Calculated properties

Formula & Symmetry & System & Theory & Remark & Result & measured \\
\hline
HfVO$_{4}$ & P-4m2 & - & r²SCAN & - & largest spin moment on one atom 1.093 μB & - \\
Mg$_{4}$MnO$_{6}$ & R-3c & - & r²SCAN & - & largest spin moment on one atom 2.840 μB & - \\
V$_{4}$Ni$_{3}$AgO$_{12}$ & C2/m & - & PBE+U & - & largest spin moment on one atom 1.760 μB & - \\
SrCr$_{2}$As$_{2}$O$_{8}$ & P1 & - & r²SCAN & - & largest spin moment on one atom 3.710 μB & - \\
InCrO$_{3}$ & R3c & +2% biaxial strain in the (11-20) plane & WC & - & largest spin moment on one atom 2.419 μB & unstrained InCrO3 (Pnma): ordered moment 2.5 μB (for Cr, 1.5 K, neutron powder diffraction) \\
grattarolaite (Fe$_{3}$PO$_{7}$) & - & -2.25% biaxial strain in the (0001) plane, other dimensions held & GGA-PBE & not the ground state & largest spin moment on one atom 3.957 μB & unstrained Fe3PO7 (rhombohedral, non-centrosymmetric, R3m): ordered moment 4.3 μB (powder, for Fe) \\
Sr$_{3}$Co$_{2}$O$_{5}$Cl$_{2}$ & I4/mmm & +1% biaxial strain in the (001) plane & GGA-PBEsol & doubtful & largest spin moment on one atom 1.326 μB & - \\
hexagonal WMo₂ReSe₈ & No. 187 & +2% biaxial strain parallel to (0001) & PBE+D3(BJ) & - & largest spin moment on one atom 0.421 μB; energy relative to the unstrained cell 6.669 meV/atom; mean in-plane stress, positive in tension 3.004 GPa & - \\
Mn$_{5}$FeO$_{8}$ & Cm & - & r²SCAN & - & largest spin moment on one atom 4.440 μB & - \\
KLaCrO$_{3}$ & C2 & +2.4% biaxial strain in the (001) plane & HSE & - & largest spin moment on one atom 2.774 μB & - \\
RbCrF$_{5}$ & P1 & - & r²SCAN & - & largest spin moment on one atom 1.970 μB & - \\
Li$_{7}$Mn$_{4}$RhO$_{12}$ & C2 & - & HSE & - & largest spin moment on one atom 3.705 μB & - \\
VAsCl & Amm2 & -3% biaxial strain in the (100) plane & PBE+D3(BJ) & doubtful & largest spin moment on one atom 0.519 μB & - \\
AgCoVO$_{4}$ & Pnma & - & PBE+U & - & largest spin moment on one atom 2.720 μB & - \\
CdCoF$_{4}$ & Cmmm & - & vdW-DF-cx & - & largest spin moment on one atom 2.667 μB & - \\
CsK$_{3}$Cr$_{2}$F$_{12}$ & P-4m2 & - & r²SCAN & - & largest spin moment on one atom 1.950 μB & - \\